tetragonal Cu3PtGa4 in P4/mmm, lattice fixed to that of Ir3PtGa4 by DFT (r2SCAN) -> mean density of states in a window of roughly ±0.2 eV centred on E_F 0.321 states/eV per atom
orthorhombic TiZn5 in Cmmm by DFT (PBEsol) -> mean atomic volume 14.2 Å³/atom
tetragonal Y2ZnNiB2N2 in P-4m2 by MACE-MPA-0 (machine-learned potential) -> elastic constant C44 91.97 GPa, Poisson's ratio (Voigt–Reuss–Hill average) 0.264, polycrystalline P-wave velocity 6.897 km s⁻¹, polycrystalline shear wave velocity 3.905 km s⁻¹, Debye temperature Θ_D from the average sound velocity 564.8 K
Ca2CdSe2F2 in P-4m2 by PET-MAD-S 1.6 (machine-learned potential) -> formation energy from the elements -2.67 eV per atom
orthorhombic rubidium iodate in Pmn2_1 by DFT (r2SCAN) -> formation energy from the elements -1.12 eV per atom
orthorhombic VCo2 in Immm by DFT (PBEsol) -> frequency of the lowest Γ-point optical mode (negative values denote imaginary frequencies) 161.2 cm⁻¹
orthorhombic elemental selenium in Cmme by HSE06+D3 -> mean atomic volume 31.4 Å³/atom; vs expt.: Se (P21/c): volume = 29.25 Å³/atom (150 K, diffraction)
monoclinic calcium indium oxide in P2_1/m by DFT (PBEsol) (remark: without LO-TO splitting) -> highest optical phonon frequency at Γ 571 cm⁻¹
KAuC2 in P42/mmc by DFT (r2SCAN) -> average ε_∞ 3.962, direction-averaged n(0) 1.990, birefringence n_∥ − n_⊥ relative to the optic axis -0.367
monoclinic bismuth orthoniobate in P2/c by SevenNet-0+D3(BJ) (machine-learned potential) (remark: without LO-TO splitting) -> highest optical phonon frequency at Γ 717 cm⁻¹; vs expt.: BiNbO4 (Pnna): highest zone-centre phonon = 894 cm⁻¹ (powder, Raman scattering at room temperature)
rhombohedral ordered CSi0.25Ge0.75 in R3m by HISS -> mean density of states in a window of roughly ±0.2 eV centred on E_F 0.124 states/eV per atom
LaPO4 in I41/a by r2SCAN+D3(BJ)-ATM -> static ε_r 15.6; vs expt.: LaPO4 (P21/c): static permittivity = 11.1 (ceramic, microwave frequency)
Sn2SiGe in Imm2 by GFN1-xTB (tight binding) -> Hill-averaged shear modulus G_H 19.88 GPa, Young's modulus (Voigt–Reuss–Hill average) 54.33 GPa, highest Gamma-point phonon wavenumber of the calculated cell 377.9 cm⁻¹, formation energy referenced to the P-6m2 phases of SnGe and SnSi -69.80 meV atom⁻¹, Poisson's ratio (Voigt–Reuss–Hill average) 0.367, Vickers hardness (empirical model) 3.001 GPa
monoclinic Sr2LuWO6 in C2/m by DFT (r2SCAN) -> frequency of the lowest Γ-point optical mode (negative values denote imaginary frequencies) 71.70 cm⁻¹
tetragonal InTl2 in I4/mmm by hybrid DFT (HSE06) -> formation energy from the elements 0.01 eV per atom
VC2 in P6/mmm, on the lattice of VB2 by hybrid DFT (HSE06) -> mean density of states in a window of roughly ±0.2 eV centred on E_F 0.386 states/eV per atom, near-E_F spin polarization 30.27 %, maximum local spin moment 1.607 μB